DFT-LDA run on zinc oxide, -1.2% uniaxial strain along [0001] (remark: without LO-TO splitting) finished: highest zone-center phonon frequency = 573 cm-1; vs measured: ZnO (P63mc): highest zone-centre phonon = 552 cm⁻¹ (the silent B1 mode, at 10 K, by inelastic neutron scattering, on a single crystal)
MACE-MPA-0 (machine-learned potential) run on TiWO5 in I4mm (remark: without LO-TO splitting) finished: highest zone-center phonon frequency = 919 cm-1
PET-MAD-S 1.6 (machine-learned potential) run on Al₂AsSb in P3m1, trigonal (remark: without LO-TO splitting) finished: highest zone-center phonon frequency = 351 cm-1
GGA-PBEsol run on Al3GaO6 in Cm (remark: without LO-TO splitting) finished: highest zone-center phonon frequency = 796 cm-1
GGA-PBE run on lithium bismuthide in P6₃/mmc, hexagonal (remark: without LO-TO splitting) finished: highest zone-center phonon frequency = 396 cm-1
MACE-MPA-0 (machine-learned potential) run on Sc3AlN4 in Pmmm, +0.75% biaxial strain in the (100) plane (remark: without LO-TO splitting) finished: highest zone-center phonon frequency = 641 cm-1
GGA-PBEsol run on antimony(III) telluride, 2D sheet, +3% biaxial strain in its plane (remark: without LO-TO splitting) finished: highest zone-center phonon frequency = 166 cm-1
GGA-PBEsol run on strontium magnesium fluoride (SrMg₂F₆) in P3̄m1, trigonal (remark: without LO-TO splitting) finished: highest zone-center phonon frequency = 481 cm-1
MACE-MPA-0+D3(BJ) (machine-learned potential) run on TiSn3Se8 in P-3m1 (remark: without LO-TO splitting) finished: highest zone-center phonon frequency = 234 cm-1
GFN1-xTB (tight binding) run on tin zirconium tungsten sulfide (SnZr₂WS₈) in P3m1, trigonal (remark: doubtful: it relaxed to a cell whose proportions differ from the given one's by over 8%; without LO-TO splitting) finished: highest zone-center phonon frequency = 352 cm-1
PET-OMat-S (machine-learned potential) run on Al₃In₂As₂Sb₃ in Cm, monoclinic (remark: without LO-TO splitting) finished: highest zone-center phonon frequency = 319 cm-1
GGA-PBEsol run on indium bismuthide in Pmmn, orthorhombic, -1% biaxial strain in the (001) plane (remark: without LO-TO splitting) finished: highest zone-center phonon frequency = 124 cm-1
SevenNet-l3i5 (machine-learned potential) run on aluminum niobate in I4̄m2, tetragonal (remark: without LO-TO splitting) finished: highest zone-center phonon frequency = 646 cm-1
rev-vdW-DF2 run on C15 CaPt2 in Fd-3m (remark: without LO-TO splitting) finished: highest zone-center phonon frequency = 227 cm-1
SevenNet-0+D3(BJ) (machine-learned potential) run on Zn₄Si₃GeN₈ in P1, triclinic (remark: without LO-TO splitting) finished: highest zone-center phonon frequency = 891 cm-1
PET-MAD-S 1.6 (machine-learned potential) run on InGaAsSb in Pmm2 (remark: without LO-TO splitting) finished: highest zone-center phonon frequency = 226 cm-1